Simulation summary

formula; space group; case; method; V/N [Å3/atom]; measured
monoclinic CaCoF5; C2/c; -; PBE+U; 14.6; -
Ge; -; -; GFN1-xTB (tight binding); 24.4; volume 22.63 Å³/atom (298 K, diffraction)
TiWO5; Pmn21; -; RPBE; 14.0; -
CuPt-ordered GaP0.5As0.5; -; -; GFN1-xTB (tight binding); 23.2; -
Na2MnCl4; Pbam; spins ferromagnetic; PBE; 23.1; Na2MnCl4 (Pbam): volume 22.66 Å³/atom (diffraction)
orthorhombic Eu2SrAlP3; Cmce; -; PBE+U; 26.4; -
NbAsP; Cm; at 8 GPa; PBEsol; 15.9; -
orthorhombic W3Re; Immm; +1.6% uniaxial strain along [010]; PBEsol; 15.5; -
hexagonal ordered Hf0.5Zr0.5; P-6m2; +3% biaxial strain in the (0001) plane; PBEsol; 22.8; -
orthorhombic HfVO4; Cmmm; +1.5% biaxial strain in the (001) plane; CHGNet 0.3.0 (machine-learned potential); 11.7; -
alpha-quartz SiO2; P3_221; -3% biaxial strain in the (0001) plane; PBE; 12.7; unstrained SiO2 (P3121): volume 12.58 Å³/atom (diffraction)
trigonal Zn2Sc2S5; P-3m1; -; PBE+D3(BJ); 18.5; -
monoclinic ordered W0.5Mo0.5Te2; P2_1/m; +2.4% biaxial strain in the (001) plane; rVV10; 27.4; -
alpha-Pb3V2O8; -; -; r2SCAN; 15.2; Pb3V2O8 (R-3m): volume 16.27 Å³/atom (diffraction)
Ti3AlC2 MAX phase; -; -3% biaxial strain in the (0001) plane; PET-OMAD-S (machine-learned potential); 11.9; -
monoclinic InScTe3; Cc; -; PBE; 37.3; -
orthorhombic ordered Ta0.5Nb0.5VO5; Amm2; -; PW91; 15.8; -
rhombohedral ordered Ta0.25Nb0.75N; R-3m; -; PBEsol; 10.5; -
CsTlBr3; Fm-3m; -; PBEsol; 37.5; -
BiScO3; P3m1; -; PBEsol; 13.1; BiScO3 (C2): volume 13.73 Å³/atom (diffraction)
orthorhombic BaCl2; Pnma; -1.2% biaxial strain in the (001) plane; PBEsol; 27.8; unstrained BaCl2 (Pnma): volume 29.24 Å³/atom (diffraction)
tetragonal Sc5GaN6; P4/mmm; +1% biaxial strain in the (001) plane; MACE-MPA-0+D3(BJ) (machine-learned potential); 11.1; -
delta-Ni2Si; -; +1% uniaxial strain along [100]; PBEsol; 10.7; unstrained Ni2Si (Pnma): volume 10.92 Å³/atom (diffraction)
rhombohedral ordered Zr0.5Ti0.5O2; R-3m; -; PBEsol; 10.0; -
Ag2Ga; P-62m; +1% biaxial strain in the (0001) plane; PET-OMat-S (machine-learned potential); 17.5; -
orthorhombic LaY3N4; Cmmm; -; PET-OMAD-S (machine-learned potential); 15.3; -
tetragonal SnCSi6; P-42m; -1.5% biaxial strain in the (001) plane; PBEsol; 18.3; -
rhombohedral ordered Mg0.5Cd0.5SnO3; R3; -2% biaxial strain in the (0001) plane; PBE; 12.3; -
monoclinic ordered In0.75Ga0.25Te0.25Se0.75; Pm; -1.5% biaxial strain in the (001) plane; r2SCAN+D3(BJ); 29.2; -
tetragonal CdAs2; I4_122; +1% biaxial strain in the (001) plane; LDA; 24.3; -
monoclinic YScNb2O8; P2; +1.5% biaxial strain in the (001) plane; MACE-MPA-0 (machine-learned potential); 12.9; -
β-GaS; -; -2.25% biaxial strain in the (0001) plane; PBE+D3(BJ); 20.7; unstrained GaS (P63/mmc): volume 21.57 Å³/atom (diffraction)